KCuCrF6 (P21/c): calculated and measured properties

### Volume
| source | value | notes |
|---|---|---|
| measured | 13.50 Å³/atom | diffraction |
| r²SCAN+U | 13.45 Å³/atom | calculated |